First-principles data

Calculations on protactinium monocarbide [Pmmm, No. 47] with r2SCAN+rVV10 yield a volume of 18.0 Å³ per atom.
Calculations on CuGeP2 [I-42d] with r2SCAN yield a volume of 18.6 Å³ per atom.
With r2SCAN, we obtain for Sr4CdRe2O12 [R-3, No. 148] a volume of 13.3 Å³ per atom.
With r2SCAN+rVV10, we obtain for V2CN [R-3m] a volume of 8.8 Å³ per atom.
With r2SCAN, we obtain for KGaH2 [P3121, No. 152] a volume of 18.2 Å³ per atom.
With r2SCAN+rVV10, we obtain for TlSi2P3 [P-4m2, No. 115] a volume of 20.8 Å³ per atom.
Calculations on La2Ir3Al [R-3m, No. 166] with PBE yield a volume of 19.4 Å³ per atom.
Calculations on KZrSe2 [R-3m, No. 166] with r2SCAN yield a volume of 25.5 Å³ per atom.
With r2SCAN+rVV10, we obtain for BaGa2GeSe6 [P1] a volume of 26.5 Å³ per atom.
Calculations on silver with r2SCAN yield a volume of 17.3 Å³ per atom. In the lab, Ag (Fm-3m) shows a volume of 17.05 Å³/atom (293 K, diffraction).
Calculations on K2HgCl2F2 [I4/mmm, No. 139] with rev-vdW-DF2 yield a volume of 23.5 Å³ per atom.
Calculations on ReAl6 [Cmcm, No. 63] with r2SCAN yield a volume of 16.0 Å³ per atom.
With r2SCAN+rVV10, we obtain for BeNiF6 [P21/c, No. 14] a volume of 10.2 Å³ per atom.
Calculations on La4AsO4I [Cmmm] with r2SCAN+rVV10 yield a volume of 21.5 Å³ per atom.
Calculations on Ti2CuCd [P4mm, No. 99] with PBEsol yield a volume of 16.0 Å³ per atom.
Calculations on LuSeI [Pmmn, No. 59] with vdW-DF3-opt2 yield a volume of 32.9 Å³ per atom.
With r2SCAN+rVV10, we obtain for Ba2IrPtGa2 [P21/m, No. 11] a volume of 24.9 Å³ per atom.
Calculations on MgHgO2 [P63/mmc] with r2SCAN+rVV10 yield a volume of 13.1 Å³ per atom.
With PBEsol, we obtain for AgSc4InS8 [F-43m, No. 216] a volume of 21.4 Å³ per atom.
Calculations on TiPt2 [I4/mmm, No. 139] with r2SCAN yield a volume of 15.6 Å³ per atom.
Calculations on Rh2AlSi [P4/mmm, No. 123] with r2SCAN yield a volume of 13.1 Å³ per atom.
With r2SCAN, we obtain for cubic double perovskite barium yttrium tantalate a volume of 15.1 Å³ per atom.
With PBE, we obtain for Ba2Pt2Cd [Immm] a volume of 27.9 Å³ per atom.
With r2SCAN, we obtain for KBaScGe2O7 [Cc, No. 9] a volume of 14.4 Å³ per atom.